First-principles data

Ni3Sn (P63/mmc) / PET-OMAD-S (machine-learned potential) / volume: 12 Å³/atom; vs observed: volume = 12.89 Å³/atom (diffraction)
cubic BaTiO$_{3}$ (Pm-3m) / r²SCAN / volume: 13 Å³/atom; vs observed: volume = 13.14 Å³/atom (298 K, diffraction)